We ran GGA-PBE on SnGeSi2O8 (P1, No. 1) and found that its V/N is 17.3 Å3/atom.
When In4Al2P3Sb3 (Cm, No. 8) is calculated with PET-OMat-S (machine-learned potential), the V/N is 29.0 Å3/atom.
We ran MACE-MPA-0 (machine-learned potential) on PtCo2Ni (P3m1, No. 156) and found that its V/N is 12.5 Å3/atom.
We ran PET-OMat-S (machine-learned potential) on V3C2F (P-4m2, No. 115) (-1.2% biaxial strain in the (001) plane) and found that its V/N is 10.8 Å3/atom.
We ran GGA-PBEsol on WTiAl10 (P312, No. 149) (-2% uniaxial strain along [0001]) and found that its V/N is 15.4 Å3/atom.
We ran PET-OMat-S (machine-learned potential) on WMoCo6 (P-6m2) (+0.8% biaxial strain in the (11-20) plane) and found that its V/N is 11.6 Å3/atom.
When HfSi2O6 (C222, No. 21) is calculated with RPBE, the V/N is 17.5 Å3/atom.
When Co4GeSi3 (R3) (at 6 GPa) is calculated with r²SCAN, the V/N is 10.6 Å3/atom.
When W2MoCo20C6 (Fm-3m, No. 225) is calculated with GGA-PBE, the V/N is 9.6 Å3/atom.
We ran GGA-PBEsol on Ti3PtSi4 (Pm) and found that its V/N is 14.5 Å3/atom.
We ran GGA-PBE on MgTi11Si8 (P4/m, No. 83) (+0.8% biaxial strain in the (001) plane) and found that its V/N is 15.6 Å3/atom.
We ran GGA-PBEsol on ordered GeSe0.4Te0.6 (R-3m, No. 166) (at 1 GPa) and found that its V/N is 23.6 Å3/atom.
When AgScSe2 (I41/amd, No. 141) (-2% uniaxial strain along [110]) is calculated with GGA-PBE, the V/N is 22.7 Å3/atom.
We ran PET-MAD-S 1.6 (machine-learned potential) on NaY2ScS4 (C2/m) (+3% uniaxial strain along [010]) and found that its V/N is 20.7 Å3/atom.
When RhMn (P4/mmm) is calculated with DFT-LDA (remark: not the ground state), the V/N is 11.8 Å3/atom. Measurements on RhMn (P4/mmm) find a volume of 13.75 Å³/atom (diffraction).
When ordered Ga0.5Al0.5N (Pmc21, No. 26) is calculated with r²SCAN, the V/N is 10.9 Å3/atom.